## InS, sheet
DFT-PBE results
calculated direct gap E_g,dir: 1.725 eV

## AlScYN3 (space group P3m1)
DFT (LDA) results
calculated direct gap E_g,dir: 1.437 eV

## CsKH2F4 (space group I422)
DFT-PBEsol results
calculated direct gap E_g,dir: 6.489 eV

## 18H-silicon carbide
GFN1-xTB (tight binding) results
calculated direct gap E_g,dir: 3.007 eV
measured: SiC (3C, F-43m): smallest direct gap = 6.0 eV (298 K)

## ordered PbSe0.5Te0.5 (space group R-3m)
DFT-r2SCAN results
calculated direct gap E_g,dir: 0.789 eV
measured: PbSe0.5Te0.5 (alloy, Fm-3m): band gap = 0.3 eV (300 K, optical gap)

## Mg2HgSeTe2 (space group I-4m2), using the HgCd2SeTe2 cell parameters
WC results
calculated direct gap E_g,dir: 0.931 eV

## Ca2AsCl (space group P3m1), -1.5% equibiaxial strain in (0001)
HSE06@PBE results
calculated direct gap E_g,dir: 2.286 eV

## Ga2In2SSe3 (space group P3m1), biaxially strained by +2% in the (0001) plane, cell otherwise fixed
PBE0@PBE results
calculated direct gap E_g,dir: 1.135 eV

## AlGa2PAs2 (space group I-4m2)
GW (G0W0@PBEsol) results
calculated direct gap E_g,dir: 2.060 eV

## cubic yttrium oxide
DFT-r2SCAN results
calculated direct gap E_g,dir: 4.785 eV
measured: band gap = 5.6 eV (cubic)

## Sb2SeTe2, sheet, +0.5% uniaxial strain along the shortest lattice vector
HSE06@PBE results
calculated direct gap E_g,dir: 1.178 eV

## indium fluoride (InF3) (space group R-3c)
HSE06@PBE results
calculated direct gap E_g,dir: 6.395 eV
measured: band gap = 8.2 eV

## SiWO5 (space group Pm), +1.5% equibiaxial strain in (001)
DFT-PBEsol results
calculated direct gap E_g,dir: 2.479 eV

## Zr2CaBaO6 (space group Cmcm)
DFT-PBE results
calculated direct gap E_g,dir: 3.489 eV

## Hf2N2O (space group Cmc21)
B3LYP results
calculated direct gap E_g,dir: 4.906 eV

## Ti2BaSrO6 (space group P4/mmm), -1% equibiaxial strain in (001)
RPBE results
calculated direct gap E_g,dir: 2.060 eV
measured: Ti2BaSrO6 (alloy, Pm-3m): smallest direct gap = 3.96 eV (film, optical transmittance)